Simulation summary

* rhombohedral ordered Hg0.75Zn0.25Se0.5Te0.5 [R3m]: LDA (remark: without LO-TO splitting) highest Γ-point phonon frequency 193 cm^-1
* Cu2CoGeSe4 [I-42m]: SevenNet-l3i5 (machine-learned potential) volume per atom 21.8 A^3/atom
* RhAlI6 [C2]: LDA electron band mass 0.76 m_e
* BeZn3S2Se2 [Cmm2], -1% biaxial strain in the (001) plane: r²SCAN lowest ω_opt(Γ) (< 0 if imaginary) 82.26 cm^-1, one-third of the trace of the high-frequency dielectric tensor 5.750, n_∞ (orientational average) 2.398
* BiTeF [P3m1]: r2SCAN+rVV10 volume per atom 24.7 A^3/atom
* orthorhombic Rh1 V1 [Pmma], at the lattice parameters of CrRh: r²SCAN lowest ω_opt(Γ) (< 0 if imaginary) 68.14 cm^-1
* Rb2CaZnF6 [Fm-3m], on the lattice of Rb2CaCdF6: PBEsol0 calculated minimum direct energy gap 8.451 eV
* rhombohedral ordered EuGa0.5Al0.5 [R3m]: rVV10 heat of formation -0.28 eV atom⁻¹
* orthorhombic ordered GaP0.25As0.25Sb0.5 [Pmm2]: PBEsol+D4+SOC volume per atom 24.2 A^3/atom
* chalcopyrite copper gallium telluride, +3% strain along [110], no Poisson relaxation: r²SCAN (remark: without LO-TO splitting) highest Γ-point phonon frequency 199 cm^-1
* RbTaF6 [Fm-3m]: SevenNet-l3i5 (machine-learned potential) incompressibility 11 GPa
* monoclinic F1 O1 Sr1 [C2/m]: SevenNet-0 (machine-learned potential) lowest ω_opt(Γ) (< 0 if imaginary) 84.61 cm^-1
* tetragonal cuprous aluminum tetrachloride [I-4]: PET-OMAD-S (machine-learned potential) volume per atom 24.6 A^3/atom; vs experiment: CuAlCl4 (Pna21): volume 25.06 Å³/atom (293 K, diffraction)
* orthorhombic Be4 Mg1 S2 Se3 [Imm2]: PBEsol volume per atom 17.3 A^3/atom
* rhombohedral Hf2 In1 N1 [R-3m]: PBEsol incompressibility 154 GPa
* tetragonal Mn1 Pt1 [P4/mmm]: PBEsol magnetization M 0.00 μB/atom
* rhombohedral F6 Ni1 Pb1 [R-3]: LDA (remark: doubtful: it includes the strain energy of another functional's geometry) heat of formation -1.96 eV atom⁻¹
* rhombohedral Al1 Ga1 O3 [R3m], pressure: 0.5 GPa: M06-2X calculated electronic band gap 7.43 eV; vs experiment: Al1 Ga1 O3 (alloy, R-3c): band gap 6.45 eV (film, XPS energy-loss onset)
* tetragonal strontium trisulfide [P-421m]: WC heat of formation -1.10 eV atom⁻¹
* SrCrO4 [I41/amd]: r²SCAN heat of formation -2.48 eV atom⁻¹; vs experiment: SrCrO4 (monoclinic, P21/c): formation enthalpy -1435 kJ/mol
* B20 PtAl: EAM (force field) lowest ω_opt(Γ) (< 0 if imaginary) 46.74 cm^-1
* trigonal Sb2 Se6 Sn3 [P-31m]: r²SCAN volume per atom 29.0 A^3/atom
* Pt2NiIn [P4/mmm]: HSE06 incompressibility 189 GPa
* rhombohedral ordered In0.25Al0.75P0.25Sb0.75 [R3m]: mBEEF heat of formation -0.31 eV atom⁻¹